Crystal; Symmetry; Case; lab value; Theory; Remark; Result
VFeO₃; R3; -; -; revPBE; -; "density of states within about 0.2 eV of the Fermi level 0.892 states/eV per atom; largest spin moment on one atom 3.615 μB"
Ga2AlBAs4; R3m; -; -; PET-OMat-S (machine-learned potential); -; volume 21.2 Å³ per atom
BaCaZr2O6; P4/mmm; -; -; r²SCAN; -; formation energy -3.50 eV per atom
CdCl2-type CoCl₂; R-3m; uniaxial strain ε = -0.8% along [11-20]; unstrained CoCl2 (R-3m): volume = 21.09 Å³/atom (diffraction); vdW-DF-cx; -; volume 18.9 Å³ per atom
Mg3B5C; Amm2; -; -; PET-OMAD-S (machine-learned potential); -; "shear modulus (Hill average) 137.9 GPa; Young's modulus (Hill average) 322.9 GPa"
PbBrI; F-43m; at 4 GPa; -; PBEsol; -; lowest optical phonon at the zone centre (negative if imaginary) 74.90 cm⁻¹
ordered Sn₀.₂₅Si₀.₇₅; P3m1; -; -; PET-MAD-S 1.6 (machine-learned potential); -; lowest optical phonon at the zone centre (negative if imaginary) 81.30 cm⁻¹
Si₃CGe₂; P3m1; biaxially strained by +1.5% in the (0001) plane; -; GFN1-xTB (tight binding); -; volume 19.3 Å³ per atom
LaNdCuO₄; I4mm; uniaxial strain ε = -1.6% along [110]; -; PBE; -; mean transverse strain 0.450 %
MoSSe; -; 2D sheet, ΔL/L_0 = +1.6% along the in-plane direction orthogonal to a shortest lattice vector, other dimensions clamped; -; GFN1-xTB (tight binding); -; "hole mass (harmonic mean over directions) 1.356 m_e; energy relative to the unstrained cell 1.991 meV/atom; uniaxial stress, positive in tension 1.225 N/m"
ordered Zr₀.₅Ti₀.₅N; P4/mmm; biaxially strained by +2.4% in the (001) plane; -; PBE; -; "lattice constant a 3.226 Å; lattice constant c 4.386 Å; density 6.078 g/cm³; mean distance to the nearest neighbour 2.193 Å; shortest distance from Ti to its first shell of neighbours 2.193 Å; longest distance from Ti to its first shell of neighbours 2.281 Å"
MgZn₂O₃; Cm; +1.5% (001) biaxial strain, out-of-plane dimension fixed; -; LDA; -; mean in-plane stress, positive in tension 4.794 GPa
MnCoNi₂; Pmmm; uniaxial strain ε = -1.2% along [100]; -; WC; -; magnetic moment 0.00 μB per atom
GeCrTe₃; R-3; +2% (0001) biaxial strain, out-of-plane dimension fixed; unstrained GeCrTe3 (layered van der Waals crystal, ferromagnetic, R-3): ordered moment = 3 μB (single crystal, for Cr, 10 K, magnetization); LDA; -; largest spin moment on one atom 3.475 μB
Cd₃Mg₃S₅Se; P3m1; -; -; MACE-MPA-0 (machine-learned potential); -; lowest optical phonon at the zone centre (negative if imaginary) 27.08 cm⁻¹
HfWTi2O8; Cmm2; -; -; PET-OMat-S (machine-learned potential); -; volume 11.6 Å³ per atom
SnSi₂; P6/mmm; -; -; r²SCAN; doubtful; lattice constant c 4.150 Å
CsNiZrF₇; Cmcm; -; -; r²SCAN; -; largest spin moment on one atom 1.790 μB
InGaO₃; R3c; biaxially strained by +3% in the (0001) plane; -; AM05; -; electron effective mass 0.15 electron masses
ordered Si₀.₅Ge₀.₅; Iba2; biaxially strained by +1.2% in the (001) plane; -; PBEsol; -; "energy relative to the unstrained cell 2.578 meV/atom; mean in-plane stress, positive in tension 1.871 GPa"
Mg2TiGeO6; R3; -3% biaxial strain in the (0001) plane; -; HSE06; -; calculated band gap 5.27 eV
ordered Ge₀.₈Sn₀.₂; I-4m2; -; -; GFN1-xTB (tight binding); without LO-TO splitting; highest zone-center phonon 238 cm⁻¹
CoPtNi₂Si₄; Pm; biaxially strained by +2% in the (010) plane; -; PBEsol; -; calculated band gap 0.00 eV
HfNiGe₂; Pmn2₁; -; -; PBEsol; -; "lattice constant a 3.877 Å; lattice constant b 5.974 Å; lattice constant c 5.401 Å; density 10.15 g/cm³; mean distance to the nearest neighbour 2.465 Å; shortest distance from Hf to its first shell of neighbours 2.679 Å"